ZrB12 (zirconium dodecaboride) [Fm-3m, cubic] was studied in r2SCAN+D4, where its K_0 equals 243 GPa. Measurements on ZrB12 (Fm-3m) find a bulk modulus of 234 GPa (from elastic constants measured at low temperature).

Within rev-vdW-DF2, phenacite (beryllium orthosilicate) is found to have a K_0 of 180 GPa. Experimentally, it has a bulk modulus of 212.8 GPa (phenacite, single crystal, 298 K, adiabatic).

buetschliite (K2Ca(CO3)2) was studied in HSEsol, where its K_0 equals 52 GPa. Measurements on K2Ca(CO3)2 (R-3m) find a bulk modulus of 48.8 GPa (single crystal, 298 K, single-crystal synchrotron XRD in helium to 6 GPa).

PbFeO(BO3) [Pnma] was studied in vdW-DF-cx, where its K_0 equals 79 GPa.

Within B3LYP, baddeleyite (zirconium(IV) oxide) is found to have a K_0 of 205 GPa. As measured, ZrO2 (P21/c) has a bulk modulus of 187 GPa (single crystal, average of single-crystal elastic constants from Brillouin scattering).

Within PBE+D3, zircon-type erbium vanadate is found to have a K_0 of 141 GPa. In experiments on it, the bulk modulus is 134 GPa (single crystal, single-crystal XRD in helium).

Within RPBE, diamond-cubic germanium is found to have a K_0 of 54 GPa. Measurements on it find a bulk modulus of 77.2 GPa (diamond, 298 K).

Within r2SCAN+D3, hcp elemental ruthenium [P6_3/mmc, hexagonal] is found to have a K_0 of 351 GPa. When Ru (P63/mmc) is measured, the bulk modulus is 320.8 GPa (hcp).